First-principles data

MACE-MPA-0 (machine-learned potential) predicts that MnFePtNi [P4mm, No. 99] has a bulk modulus K of 178 GPa.
MACE-MPA-0 (machine-learned potential) gives Mn6AlGaC2 [Fm-3m] a bulk modulus K of 164 GPa.
PET-MAD-S 1.6 (machine-learned potential) gives TaNbC2 [P4/mmm, No. 123] a bulk modulus K of 237 GPa.
MACE-MPA-0 (machine-learned potential) predicts that Au2CuSn3 [P-6m2, No. 187] has a bulk modulus K of 70 GPa.
MACE-MPA-0+D3(BJ) (machine-learned potential) predicts that CdZn2In2O6 [R3m, No. 160] has a bulk modulus K of 130 GPa.
DFT-PBE predicts that Hf5TiN6 [P-3m1, No. 164] has a bulk modulus K of 260 GPa.
DFT-PBEsol gives Y2Sc3N5 [Immm, No. 71] a bulk modulus K of 192 GPa.
PET-OMAD-S+D3(BJ) (machine-learned potential) gives AlInGa6Sb8 [F-43m] a bulk modulus K of 53 GPa.
MACE-MPA-0 (machine-learned potential) gives Ga5P4Sb [Imm2, No. 44] a bulk modulus K of 72 GPa.
DFT-PBE gives zinc-blende GeC a bulk modulus K of 177 GPa.
SevenNet-l3i5 (machine-learned potential) predicts that Mo3Re [P4/mmm, No. 123] has a bulk modulus K of 297 GPa.
optB88-vdW predicts that cubic SrTiO3 [Pm-3m] has a bulk modulus K of 179 GPa. When it is measured, the bulk modulus is 179 GPa.
PET-OMat-S (machine-learned potential) gives SnPb2Mg3Se6 [C2/m, No. 12] a bulk modulus K of 54 GPa.
PET-OMAD-S (machine-learned potential) predicts that La2LiAg3 [R-3m, No. 166] has a bulk modulus K of 54 GPa.
DFT-PBEsol predicts that Pb4Te2SSe [Pmmm, No. 47] has a bulk modulus K of 49 GPa.
DFT-PBEsol predicts that Ca3GeS [Imma, No. 74] has a bulk modulus K of 41 GPa.
MACE-MPA-0 (machine-learned potential) predicts that HfTi2N3 [P-3m1, No. 164] has a bulk modulus K of 255 GPa.
PET-OMAD-S (machine-learned potential) gives Cd4ZnSe4S [Cm] a bulk modulus K of 54 GPa.
DFT-PBEsol predicts that rock-salt PbTe has a bulk modulus K of 45 GPa. Experimentally, it has a bulk modulus of 39.8 GPa.
DFT-PBE gives Pb2TeS [P4/mmm] a bulk modulus K of 44 GPa.
DFT-r2SCAN gives anatase-type SnO2 [I41/amd, No. 141] a bulk modulus K of 166 GPa. Measurements on SnO2 (cassiterite, P42/mnm) find a bulk modulus of 218 GPa (isothermal).
DFT (LDA) predicts that LaScNb2O8 [C2, No. 5] has a bulk modulus K of 167 GPa.
DFT-PBEsol predicts that Ga3Al2AsSb4 [Imm2, No. 44] has a bulk modulus K of 55 GPa.
DFT-PBEsol predicts that Bi3SbSe2Te4 [Cm, No. 8] has a bulk modulus K of 33 GPa.
DFT-r2SCAN predicts that Ga4PAs2Sb [P-42m] has a bulk modulus K of 69 GPa.
Stillinger-Weber (force field) predicts that HgZn5Te6 [Cm, No. 8] has a bulk modulus K of 52 GPa.
DFT-PBEsol gives double perovskite LiLa2TaO6 a bulk modulus K of 104 GPa.
PET-OMat-S (machine-learned potential) gives ZrTi2N3 [Immm, No. 71] a bulk modulus K of 247 GPa.
rev-vdW-DF2 predicts that Pb4Te3S [Pm-3m, No. 221] has a bulk modulus K of 42 GPa.
MEAM (force field) predicts that MgAl4 [C2/m, No. 12] has a bulk modulus K of 66 GPa.
PET-OMat-S (machine-learned potential) predicts that Cd2Zn2S3Se [Pm, No. 6] has a bulk modulus K of 56 GPa.
PET-OMat-S (machine-learned potential) gives CoNiCu [P3m1, No. 156] a bulk modulus K of 177 GPa.